rocksaline MgN2W; r²SCAN; volume 9.7 Å3/atom
Ga3LiNi8O16 [No. 6]; r²SCAN+U; volume 9.7 Å3/atom
O3Ti2 [No. 71]; HSE; volume 11.1 Å3/atom; vs lab value: O3Ti2 (R-3c): volume = 10.44 Å³/atom (diffraction)
TaRuSi [Pnma]; r²SCAN; volume 14.6 Å3/atom
Rb3Na2CuSb2 [R-3m]; r²SCAN+rVV10; volume 32.4 Å3/atom
Al8Mg3S10Sc2Te8 [No. 164]; HSE06+D3; volume 24.4 Å3/atom
Co2IrGe3As3 [Pc]; r²SCAN; volume 15.9 Å3/atom
Au2Ba4O6W [No. 164]; r²SCAN; volume 24.0 Å3/atom
Hf4N8ScTi2 [No. 12]; r²SCAN; volume 11.5 Å3/atom
Sc3Hf2N4 [C2/m]; r²SCAN; volume 12.8 Å3/atom
hexagonal diamond Si; r²SCAN; volume 20.1 Å3/atom; vs lab value: Si (Fd-3m): volume = 20.02 Å³/atom (diffraction)
AgSc31Se32S16 [P1]; r²SCANh; volume 23.1 Å3/atom
Rb2SeS4 [C2]; HSE06+D3; volume 30.1 Å3/atom
B2GaMoTa [No. 59]; r²SCAN; volume 11.5 Å3/atom
titanite-type CaSi2O5 [C2/c]; r²SCAN+rVV10; volume 10.0 Å3/atom; vs lab value: volume = 10.00 Å³/atom (diffraction)
Hf4KN7Zr2 [No. 166]; r²SCAN; volume 12.7 Å3/atom